crystal; space group; experiment; method; result
Pd4Sb3SnSr2; P-4m2; -; r²SCAN; "Pd–Sb nearest-neighbor distance 2.65 Å; Pd–Sn nearest-neighbor distance 2.71 Å; Sr–Sb nearest-neighbor distance 3.50 Å"
ScAs3O9; Cc; -; r2SCAN shifted to the HSE06 gap; "refractive index along the b axis at 589 nm 1.72; refractive index n for 589 nm light polarised at 48° to the c axis 1.73; refractive index at 589 nm for light polarized at 11° to a 1.75"
ordered Mg0.5Zn0.5; Pm-3m; -; r²SCAN; atomic volume 17.4 A^3/atom
ClCuLaP; R-3m; -; r2SCAN+rVV10 shifted to the HSE06 gap; "computed absorption edge offset above Eg 0.38 eV; direct optical absorption onset E_onset at 10 μm⁻¹ 2.18 eV; optical absorption coefficient for vertical transitions at a wavelength of 589 nm 8.3 per μm; ideal solar cell efficiency for a 0.5 μm thick absorber with direct absorption only 19.8 %"
YSeF; Cmcm; -; r²SCAN; "electron DOS mass mde 5.5 mₑ; effective density of states in the conduction band at 300 K 3.3e+20 cm^-3; E_CB2 − E_CB1 0.00 eV; effective mass of holes 0.77 mₑ; effective hole mass for density of states calculations 1.3 mₑ; Nv at 300 K 3.6e+19 cm^-3"
Cr4Ga3N3Sc2; C2/c; -; r²SCAN; net spin moment 0.00 μB/atom
BaGaLaSe4; P21/m; -; r2SCAN+rVV10 shifted to the HSE06 gap; "refractive index n for 589 nm light polarised at 49° to the c axis 2.65; refractive index along the b axis at 589 nm 2.69; refractive index at 589 nm for light polarized at 31° to a 2.71"
AlNY2Zr; P4/mmm; -; r²SCAN; Fermi-level density of states 0.54 per eV per atom
α-lithium gallate; R-3m; LiGaO2 (Pna21): field gradient asymmetry = 0.37 (for Ga, by solid-state NMR, on a powder); r²SCAN; "EFG tensor eigenvalue Vzz for Li 0.041 ×10²¹ V/m²; electric field gradient asymmetry η at the lithium nucleus 0.00; abs(CQ) for Li 0.040 MHz; highest Li NQR frequency 0.020 MHz; EFG tensor eigenvalue Vzz for Ga 1.60 ×10²¹ V/m²; electric field gradient asymmetry η at the gallium nucleus 0.00"
CuF6InTl2; Fm-3m; -; r2SCAN shifted to the HSE06 gap; "static index of refraction (electronic only) 1.96; high-frequency dielectric constant 3.84; RI at 589 nm 2.17; direct optical absorption onset E_onset at 1 μm⁻¹ 2.47 eV; computed absorption edge offset above Eg 0.26 eV; direct optical absorption onset E_onset at 10 μm⁻¹ 2.81 eV"
As2MnV; Pnnm; -; r²SCAN; "mean Bader basin volume V_Bader of V 10.9 Å³; mean Bader basin volume V_Bader of Mn 11.4 Å³; mean Bader basin volume V_Bader of As 22.8 Å³"
B2BaO6Ru; R-3c; -; r²SCAN; "mean Bader basin volume V_Bader of Ba 24.1 Å³; mean Bader basin volume V_Bader of Ru 10.7 Å³; mean Bader basin volume V_Bader of B 1.7 Å³; mean Bader basin volume V_Bader of O 14.2 Å³"
Re2Co21B6; Fm-3m; -; r²SCAN; "volume-specific absorption cross-section σ_abs/V of a small sphere in H₂O (400–700 nm) 12 μm²/μm³; volume-specific absorption cross-section σ_abs/V of a small sphere in H₂O (700–1350 nm) 3.5 μm²/μm³"
KC4O2F2; P2/c; -; r²SCAN; "formation energy relative to the convex hull 255 meV per atom; energy of cohesion 5.43 eV per atom; ρ 2.04 g cm⁻³"
TiFe3; Cmcm; -; r²SCAN; "interband ε2 at 0.5 eV 42; interband ε2 at 0.75 eV 32; interband ε2 at 1 eV 26; interband ε2 at 1.25 eV 25; interband ε2 at 1.5 eV 25; interband ε2 at 2 eV 23"
Tl2ZnGeS4; I-42m; -; r2SCAN+rVV10; "Ge–S nearest-neighbor distance 2.24 Å; Zn–S nearest-neighbor distance 2.38 Å; NN Tl–Tl separation 3.11 Å"
Co6CuP4; P-6m2; -; r²SCAN; "electron occupation of the 3d subshell per cobalt atom 8.0; cobalt 3d band centre (filled states only, Fermi level at zero) -2.37 eV; electron occupation of the 3d subshell per copper atom 9.7; copper 3d band centre (filled states only, Fermi level at zero) -3.25 eV; electron occupation of the 3p subshell per phosphorus atom 3.7; phosphorus 3p band centre (filled states only, Fermi level at zero) -5.71 eV"
Ba3O6Ta; C2/m; -; r²SCAN; "EFG tensor eigenvalue Vzz for Ta 6.73 ×10²¹ V/m²; electric field gradient asymmetry η at the tantalum nucleus 0.63; abs(CQ) for Ta 516 MHz; highest Ta NQR frequency 106 MHz"
C10H8CdN2O2S2; P21/c; -; r2SCAN+rVV10; "elastic tensor component C44 10.9 GPa; elastic tensor component C55 3.6 GPa; elastic tensor component C66 5.3 GPa; elastic tensor component C15 -0.4 GPa; elastic tensor component C25 -1.2 GPa; elastic tensor component C35 2.6 GPa"
ScHf2TaC4; P2/m; -; HSE06; computed band gap 0.00 eV
AsTi2Zr; Cmcm; -; r²SCAN; "electron occupation of the 4d subshell per zirconium atom 3.2; zirconium 4d band centre (filled states only, Fermi level at zero) -1.54 eV; electron occupation of the 3d subshell per titanium atom 2.9; titanium 3d band centre (filled states only, Fermi level at zero) -1.28 eV; electron occupation of the 4s subshell per arsenic atom 1.5; arsenic 4s band centre (filled states only, Fermi level at zero) -11.96 eV"
N3PaTh; Pnma; -; r²SCAN; "electron DOS mass mde 12 mₑ; effective density of states in the conduction band at 300 K 1e+21 cm^-3; E_CB2 − E_CB1 0.00 eV; effective mass of holes 1.1 mₑ; effective hole mass for density of states calculations 2.4 mₑ; Nv at 300 K 9.4e+19 cm^-3"
PtTe4V; P2/m; -; r2SCAN+rVV10; "free-carrier plasma frequency 2.75 eV; square root of the mean-square Fermi velocity 4.43 ×10⁵ m/s; interconnect figure of merit ρλ 31.1 ×10⁻¹⁶ Ω m²; smallest principal plasma frequency 1.87 eV; largest principal value of ωp 3.18 eV; ρλ product along the best axis 23.2 ×10⁻¹⁶ Ω m²"
Cd3Cs2Te4; Ibam; -; r2SCAN+rVV10; "avg. Bader charge (Cs) 0.79 e; avg. Bader charge (Cd) 0.58 e; avg. Bader charge (Te) -0.83 e"